Calculations on 2H-WSe2 (P63/mmc) (-1% uniaxial strain along [0001]) with r²SCAN+D3(BJ) yield a unit-cell parameter a of 3.301 Å, a c lattice constant of 12.94 Å, a density ρ of 9.293 g/cm3, an avg. NN distance rNN of 2.530 Å, a shortest bond length from W to its first coordination sphere of 2.530 Å and a maximum distance from W to its first-shell neighbors of 2.530 Å. Experiment gives unstrained WSe2 (P63/mmc) a = 3.282, c = 12.96 Å (diffraction). Experiment gives unstrained WSe2 (hexagonal, P63/mmc) a density of 9.2 g/cm³ (298 K). Calculations on ZnRh2Ba2 (R-3m) with HISS (remark: without LO-TO splitting) yield a highest phonon wavenumber at q = 0 (without LO–TO splitting) of 221 cm^-1. Calculations on MnMo3Co4 (I4/mmm) with PBEsol+DMFT yield a largest long-lived d-shell local moment in the paramagnetic state of 1.029 μB, a largest instantaneous d-electron local moment of 2.277 μB and a quasiparticle mass renormalisation of 1.738. Calculations on TiPdP (P-62m) with optB86b-vdW yield a mean density of states in a window of roughly ±0.2 eV centred on EF of 0.861 states/eV per atom. With PET-OMat-S (machine-learned potential), we obtain for ScPS (P4/nmm) (constrained to the ScAsS lattice) a min. optical phonon freq. at Γ (imag. as negative) of -268.0 cm^-1. With r2SCAN, we obtain for ordered NaInTe0.5Se1.5 (C2) a cell volume per atom of 32 Å3/atom. Calculations on CN (Pnnm) (-4.5% biaxial strain in the (010) plane) with r2SCAN yield a cell volume per atom of 6 Å3/atom. Calculations on Ca2NaAsO (P4/mmm) with PET-OMAD-S+D3(BJ) (machine-learned potential) yield a cell volume per atom of 18 Å3/atom. With HSE06+D3(BJ), we obtain for ZrSnTe4 (P3m1) a bulk modulus of 35 GPa. With PET-OMat-S (machine-learned potential), we obtain for Al2Ga4N4SbP (Cm) ((100)-plane biaxial strain: -1.5%) a cell volume per atom of 15 Å3/atom. With r²SCAN+SOC, we obtain for LaPt2Al (R-3m) a cell volume per atom of 21 Å3/atom. Calculations on silicon(IV) oxide (P6_322) (uniaxial ε_[0001] = +2.4%, ε⊥ = 0) with Vashishta (force field) yield a min. optical phonon freq. at Γ (imag. as negative) of -74.26 cm^-1. With SevenNet-0 (machine-learned potential), we obtain for GaCuPd4As (P4/mmm) (remark: without LO-TO splitting) a highest phonon wavenumber at q = 0 (without LO–TO splitting) of 185 cm^-1. With r2SCAN, we obtain for K3RbCu2Sb2 (Pm) a bulk modulus of 19 GPa. Calculations on Cu3V (Pm-3m) with TM yield a theoretical VBM–CBM gap of 0.0 eV. Calculations on ordered Cd0.25Hg0.25Zn0.5Te0.5Se0.5 (P2) with PBEsol yield a bulk modulus of 51 GPa.